Computed values

With MS1, we obtain for a neutral N monovacancy (next to 6 Zr) in Zr4Ti3N7 (space group P-1) (pure-element reservoirs, 28-atom supercell) (remark: doubtful: it includes the strain energy of another functional's geometry) an E_form of 3.17 eV.

With r²SCAN, we obtain for OsSbTe(100) surface (space group P2_1/c) (t_film = 12.1 Å) a specific surface energy of 1.11 J m⁻².

With optB88-vdW, we obtain for an ultrathin sheet of Hf2SSe3 (space group Pmn2_1) (N = 3 layers) (remark: doubtful) an ionization energy of 5.72 eV.

With r²SCAN, we obtain for Ti4NbNi3Ge4 (space group Pm) a cell parameter a of 6.434 Å, a lattice parameter b of 3.654 Å and a c-axis lattice parameter of 7.462 Å.

With PBEsol, we obtain for Re substituting for Mo in wolframite-type NiMoO4 (space group P2/c) (1 in 4) (remark: not the ground state) a total spin moment per cell of 7 Bohr magnetons and a maximum local spin moment of 1.399 Bohr magnetons.

Calculations on MgPd2As (space group Pnma) with MGGAC yield an electronic DOS in a window of about ±0.4 eV centered on the Fermi energy of 0.328 states/eV per atom.

Calculations on I replacing Te in Zr3Te2 (space group I4/mmm) (site fraction 1/10) with LDA (remark: doubtful: it includes the strain energy of another functional's geometry) yield a ΔE_sub of 0.06 eV.

With vdW-DF3-opt1, we obtain for La3In2Ge(10-10) surface (space group P-3m1) (t_film = 14.0 Å) an E_vac − EF of 3.28 eV.

Calculations on zircon-type samarium chromate(V) with PBEsol yield a maximum local spin moment of 5.184 Bohr magnetons.

Calculations on a neutral N monovacancy (site 1 of 2) in Zr4InN3 (space group P6_3/mmc) (pure-element reservoirs, 48-atom supercell) with r2SCAN+SOC yield an E_form of 3.79 eV.

Calculations on CsMgBi (space group P4/nmm) with PET-MAD-S 1.6 (machine-learned potential) yield a formation energy of -0.64 eV/atom.

Calculations on SrCaAg(001) surface (space group C2/m) (t_film = 14.5 Å) with MS-PBEl yield an electronic DOS in a window of about ±0.2 eV centered on the Fermi energy of 0.830 states/eV per atom.

With SevenNet-0 (machine-learned potential), we obtain for Ta2NbGe2 (space group P4/mbm) an elastic modulus C44 of 40.27 GPa, a Hill-averaged Poisson ratio of 0.402, a longitudinal sound speed in the polycrystalline material of 4.193 km/s, an isotropic aggregate VS of 1.697 km/s and a θD from the mean sound velocity of 222.1 K.

With SCAN0, we obtain for Rb2CuAuO4 (space group Amm2) (remark: doubtful: it includes the strain energy of another functional's geometry) a ΔE_mix vs. Cmcm RbCuO2 and Cmcm RbAuO2 of 12.94 meV per atom.

Calculations on a neutral Au monovacancy in HfAuAl (space group P-6m2) (pure-element reservoirs, 36-atom supercell) with MACE-MPA-0 (machine-learned potential) yield an E_form of 2.28 eV.

With r²SCAN, we obtain for a neutral Hf monovacancy in HfTiSi (space group P31m) (27-atom simulation cell) an average displacement of first-nearest-neighbor atoms away from the defect site of -0.020 Å and a largest host-atom relaxation distance of 0.133 Å.

Calculations on YCuS2 (space group P3m1) with vdW-DF-cx yield a hole conductivity effective mass (directional harmonic mean) of 0.465 m_0.

With r²SCAN, we obtain for Ni5Al(001) surface (space group Pmmn) (t_film = 9.9 Å) a magnetization M of 0.40 μB per atom.

Calculations on Ba2PtInO6 (space group Fm-3m) with r²SCAN yield a cell parameter a of 8.239 Å.

With LAK, we obtain for Bi replacing Y (next to 6 Se) in Y4Se3S (space group Pm-3m) (site fraction 1/16) (remark: doubtful: it includes the strain energy of another functional's geometry) a ΔE_sub of 3.44 eV.

Calculations on Cr substituting for Ti in ZrTiMoCu (space group F-43m) (1 in 8) with MACE-MPA-0 (machine-learned potential) yield a ΔE_sub of 1.13 eV.

With HSE06, we obtain for In4TeS3 (space group Pm) a calculated largest energy gap near the Fermi level of 1.716 eV and a calculated electronic gap between occupied and empty levels of 1.716 eV.

With r2SCAN+SOC, we obtain for a neutral Sn vacancy (site 1 of 3) in Ca2RhPt3Sn4 (space group P-4m2) (30-atom cell, from the pure elements) (remark: doubtful: it includes the strain energy of another functional's geometry) an E_form of 1.64 eV.

With MACE-MPA-0 (machine-learned potential), we obtain for Ni4Cu2Ag (space group Amm2) a bulk modulus B of 154 GPa.

Calculations on Li substituting for Mg in antiperovskite MgCo3C (space group Pm-3m) (1 in 8) with HSE03 (remark: doubtful) yield a total spin moment per cell of 44.45 Bohr magnetons.

With vdW-DF, we obtain for Mo replacing Mn in MnIr7 (space group I4/mmm) (site fraction 1/4) an electronic DOS in a window of about ±0.4 eV centered on the Fermi energy of 0.897 states/eV per atom, a degree of spin polarisation around EF of 4.66 %, a total spin moment per cell of 3.388 Bohr magnetons and a maximum local spin moment of 3.280 Bohr magnetons.

Calculations on zincblende boron arsenide(110) surface (t_film = 6.8 Å) with PBEsol yield a calculated smallest valence-to-conduction band gap at the same k-point of 1.545 eV. In experiments on bulk BAs (zinc blende, F-43m), the smallest direct gap is 4.12 eV (300 K, spectroscopic ellipsometry).

With AM05, we obtain for a neutral S monovacancy in Cu3NbS3Se (space group R3m) (32-atom simulation cell) a calculated largest energy gap near the Fermi level of 1.097 eV and a calculated electronic gap between occupied and empty levels of 1.097 eV.

With HISS, we obtain for the (001) surface of In2GaAlSe6 (space group C2/c) (5.3 Å film) a calculated smallest valence-to-conduction band gap at the same k-point of 2.826 eV.

Calculations on barium hexafluorosilicate (space group Fm-3m) with HSE06 yield a calculated largest energy gap near the Fermi level of 9.034 eV and a calculated electronic gap between occupied and empty levels of 9.034 eV.

Calculations on TiWN(110) surface (space group I4_1md) (t_film = 6.0 Å) with LDA yield a calculated band gap of 0.00 eV.

Calculations on Nb4Rh (space group R-3m) with PET-OMat-S (machine-learned potential) (remark: without LO-TO splitting) yield a highest-frequency Γ mode without LO–TO splitting of 220 cm⁻¹.